* Al2GaInN4 [P-42m], uniaxial [100] strain of -2%: DFT (PBE) strain-induced change in total energy 2.245 meV/atom, uniaxial tensile stress (negative in compression) -2.813 GPa
* ordered SnS1.5Se0.5, ultrathin sheet: WC theoretical min. direct gap 1.160 eV
* h-boron nitride: LDA (VWN) theoretical band gap 3.4 eV; vs lab value: band gap = 5.95 eV (hexagonal, single crystal, direct, estimated from experiment)
* lithium fluoride, ε = +1.6% along [001], all other strain components zero: GW (G0W0 from LDA) theoretical band gap 13.9 eV; vs lab value: unstrained LiF (Fm-3m): band gap = 13.6 eV (direct, at zone centre)
* Cd3CoNiO6 [R-3c]: PBE+U total magnetic moment per atom 0.1 μB/atom
* TiMoAl4 [P2/c]: DFT-LDA average DOS within approximately ±0.4 eV of the Fermi level 0.659 states/eV per atom
* MoReS4, ultrathin sheet: r2SCAN+rVV10 WF 4.6 eV
* Cs2CuF6 [Fm-3m], (001)-plane biaxial strain: -3%: DFT (PBEsol) total magnetic moment per atom 0.1 μB/atom
* Sb2SiZn [P4/mmm]: DFT (PBEsol) average DOS within approximately ±0.2 eV of the Fermi level 0.454 states/eV per atom
* AlGa7N2Sb6 [R3m]: MACE-MPA-0 (machine-learned potential) ΔH_f 0.0 eV/atom
* Al3Ga4Sb7 [R3m]: PET-OMat-S (machine-learned potential) cell volume per atom 30 Å3/atom
* titanium orthosilicate [P6_3mc]: DFT (PBE) cell volume per atom 21 Å3/atom
* ordered Al0.5Ga1.5O3 [R3], +2% (0001) biaxial strain, out-of-plane dimension fixed: DFT (PBE) theoretical band gap 2.6 eV; vs lab value: Al0.5Ga1.5O3 (alloy, monoclinic beta, C2/m): band gap = 5.15 eV (film, XPS energy loss onset)
* Ruddlesden–Popper Li2Nb2O7Sr [I4/mmm], uniaxial [001] strain of +1%: DFT (PBE) conduction-band effective mass 0.42 mₑ
* BaGe3O9Sn [P-6c2]: SCAN hole effective mass (harmonic mean over directions) 4.445 mₑ
* Cd2AgZn [Fm-3m]: DFT (r2SCAN) cell volume per atom 18 Å3/atom
* Ni2Pt [Cmcm]: WC (remark: doubtful: it includes the strain energy of another functional's geometry) total energy with respect to the I4/mmm-ordered phase -36.45 meV/atom
* AlAs5Ga6Sb2 [Cm]: mBJ conduction-band effective mass 0.07 mₑ
* silica [C2], uniaxial [010] strain of -2%: PBE+D3(BJ) hole effective mass (harmonic mean over directions) 4.591 mₑ
* C2Fe6GeSn [P4/mmm]: PET-OMat-S (machine-learned potential) ΔH_f 0.0 eV/atom
* indium(III) sulfide [R-3m], uniaxial [1-100] strain of +1%: DFT-LDA cell volume per atom 21 Å3/atom; vs lab value: unstrained In2S3 (R-3c): volume = 21.83 Å³/atom (diffraction)
* SZO [Imma], same cell size and shape as SrRuO3: DFT (PBE) theoretical min. direct gap 3.874 eV
* GeIr3Si2Ti3 [P-6]: DFT (r2SCAN) theoretical band gap 0.0 eV
* ordered In0.5Al0.5As [P-4m2], same cell size and shape as InAlP2: PET-OMat-S (machine-learned potential) bulk modulus 96 GPa